{"formula": "rhombohedral BiCsF6", "sg": "R-3, rhombohedral", "xc": "r²SCAN", "volume [Å³/atom]": 18.7, "observed": "volume 18.78 Å³/atom (diffraction)"}
{"formula": "hexagonal MnRbH3", "sg": "P6_3/mmc, hexagonal", "xc": "r2SCAN+rVV10", "volume [Å³/atom]": 14.0}